With DFT (PBEsol), we obtain for CoNi5Al2 (I4/mmm, No. 139) a K_0 of 203 GPa. Calculations on SnGe8Pb3 (Pmm2, No. 25) with DFT (r2SCAN) yield a V/N of 28.2 Å³ per atom. With DFT (r2SCAN), we obtain for CdZn4Se4Te (R3m, No. 160) a lattice parameter a of 4.113 Å, a lattice constant c of 51.12 Å, a ρ of 5.436 g/cc, a mean distance to the closest neighbouring atom of 2.496 Å, a shortest Te–neighbor distance in the first coordination shell of 2.629 Å and a maximum distance from Te to its first-shell neighbors of 2.738 Å. Calculations on YNiCuZn (R3m, No. 160) with hybrid DFT (HSE06) yield a D(E) averaged from about 0.2 eV below to about 0.2 eV above E_F of 0.449 states/eV per atom and a ⟨v_F⟩ of 6.713 10⁵ m/s. Calculations on CaSiN2 (I-42d, No. 122) with r2SCAN+rVV10 yield a directional harmonic mean hole mass ⟨1/m_h*⟩⁻¹ of 1.292 m_0. With DFT (PBEsol), we obtain for SnSi6C (Pm, No. 6) (under biaxial strain of -2.25% in the (100) plane) an E_strained − E_unstrained of 13.67 meV/atom and a mean in-plane stress σ_∥ (positive = tensile) of -5.489 GPa. Calculations on ordered CdSe0.6Te0.4 (R3m, No. 160) (-1.5% [0001] uniaxial strain) with DFT (PBEsol) (remark: without LO-TO splitting) yield a maximum zone-center phonon frequency (no LO-TO splitting) of 194 cm⁻¹. Calculations on Mg2Cu6C (Fm-3m) with hybrid DFT (HSE06) yield a theoretical energy gap of 0.00 eV. Calculations on Ga4AsN3 (P-43m, No. 215) with DFT (r2SCAN) (remark: metallic, and in good metals electrons carry most of the heat; the lattice part leaves out scattering by electrons, so may be too high) yield an average lattice thermal conductivity at 300 K of 34.05 W/(m·K) and an average κ_L at 300 K (isotopically pure) of 35.05 W/(m·K). With rev-vdW-DF2, we obtain for r-BN a V/N of 8.8 Å³ per atom. In the lab, BN (F-43m) shows a volume of 5.91 Å³/atom (diffraction). Calculations on In3Ga2N4As (R3m, No. 160) with PET-OMAD-S (machine-learned potential) yield a C44 of 38.77 GPa, a VRH Poisson's ratio of 0.336, an empirical Vickers hardness estimate of 6.405 GPa, a speed of sound (longitudinal, polycrystalline) of 5.168 km/s, an aggregate shear-wave velocity V_S of 2.571 km/s and a Θ_D (elastic) of 341.5 K. Calculations on In2Al3PAs4 (I-4m2, No. 119) (pressure: 4 GPa) with DFT (PBEsol) (remark: doubtful) yield a direction-averaged optical dielectric constant of 10.45 and a direction-averaged n(0) of 3.232. With AM05, we obtain for Ni3Ag (Pmm2, No. 25) a net magnetic moment μ of 0.36 Bohr magnetons per atom. Calculations on ordered PbS0.25Se0.75 (R3m, No. 160) with DFT (r2SCAN) yield a directional harmonic mean hole mass ⟨1/m_h*⟩⁻¹ of 0.598 m_0. With r2SCAN+rVV10, we obtain for GaPSiTe (P3m1, No. 156) a formation energy of -0.14 eV/atom. Calculations on SrTl2O2 (R-3m) with r2SCAN+rVV10 yield a directional harmonic mean hole mass ⟨1/m_h*⟩⁻¹ of 0.686 m_0. With hybrid DFT (HSE06), we obtain for La2YO3 (P-3m1, No. 164) (under biaxial strain of -1.2% in the (0001) plane) a V/N of 15.6 Å³ per atom. With DFT (PBEsol), we obtain for Au2InGaO4 (Pnnm, No. 58) a K_0 of 152 GPa. With hybrid DFT (HSE06), we obtain for Mn6N (P-31m, No. 162) a C33 of 511.9 GPa, a C44 of 164.6 GPa, a VRH Poisson's ratio of 0.317, a speed of sound (longitudinal, polycrystalline) of 7.921 km/s, an aggregate shear-wave velocity V_S of 4.098 km/s and a Θ_D (elastic) of 645.0 K. Calculations on Zn7S6Te (Imm2, No. 44) with DFT (PBEsol) yield a directional harmonic mean hole mass ⟨1/m_h*⟩⁻¹ of 0.354 m_0, a G_Hill of 32.73 GPa, a Hill-averaged Young's modulus of 85.41 GPa, a largest normal-mode wavenumber at the simulation cell's Brillouin-zone center of 332.6 cm⁻¹, a VRH Poisson's ratio of 0.305 and a speed of sound (longitudinal, polycrystalline) of 5.066 km/s. With r2SCAN+D3(BJ), we obtain for Ta4TeSe7 (P3m1) (remark: doubtful: the cell and its end members may not have kept one structure) an excess enthalpy over a mechanical mixture of P-3m1 TaSe2 and P-3m1 TaTe2 of 6.862 meV/atom. Calculations on GePb3C3Sn (Cm, No. 8) with hybrid DFT (HSE06) yield a formation energy of 1.18 eV/atom. With DFT (r2SCAN), we obtain for 2H-Ge ((11-20) in-plane biaxial strain of +2.4%, no out-of-plane cell relaxation) a frequency of the lowest Γ-point optical mode (negative values denote imaginary frequencies) of 61.82 cm⁻¹. Calculations on NiGa2Se4 (I-42m, No. 121) with DFT (r2SCAN) (remark: doubtful: the run may have ended in a false, metastable or unconverged electronic or spin state) yield a largest normal-mode wavenumber at the simulation cell's Brillouin-zone center of 328.6 cm⁻¹. Calculations on Ag2ZnSnTe4 (I-4, No. 82) (under biaxial strain of +0.75% in the (001) plane) with GW (G0W0 from HSE06) yield a theoretical direct band gap of 0.962 eV. Calculations on alpha-Ta with LAK yield a D(E) averaged from about 0.2 eV below to about 0.2 eV above E_F of 1.267 states/eV per atom, a ⟨v_F⟩ of 5.820 10⁵ m/s, a directionally averaged bare plasma frequency of 8.083 eV and a ρ_0λ averaged over transport directions of 4.814 10⁻¹⁶ Ω m². Experimentally, it has a plasma energy of 7.2 eV (295 K, Drude fit). Calculations on cubic InN (under biaxial strain of -1.6% in the (001) plane) with optB88-vdW yield an E_strained − E_unstrained of 3.509 meV/atom and a mean in-plane stress σ_∥ (positive = tensile) of -2.163 GPa. Calculations on RhPt5 (C2/m, No. 12) (+1.2% [100] uniaxial strain) with DFT (r2SCAN) yield a V/N of 15.1 Å³ per atom. Calculations on Ta2WIr (Fm-3m, No. 225) with hybrid DFT (HSE06) yield a D(E) averaged from about 0.2 eV below to about 0.2 eV above E_F of 0.531 states/eV per atom, a ⟨v_F⟩ of 5.078 10⁵ m/s, a G_Hill of 133.3 GPa, a Hill-averaged Young's modulus of 345.8 GPa, a C11 of 457.9 GPa and a C12 of 196.3 GPa. With PET-OMat-S (machine-learned potential), we obtain for BeHgGe2As4 (I-42m, No. 121) (remark: without LO-TO splitting) a maximum zone-center phonon frequency (no LO-TO splitting) of 497 cm⁻¹. With r2SCAN+rVV10, we obtain for In2MnZnF6 (Fm-3m, No. 225) (under biaxial strain of +1% in the (110) plane) a net magnetic moment μ of 0.50 Bohr magnetons per atom. Calculations on Cs3Ag3P2 (R-3m) with DFT (PBEsol) yield a low-frequency dielectric constant of 12.9.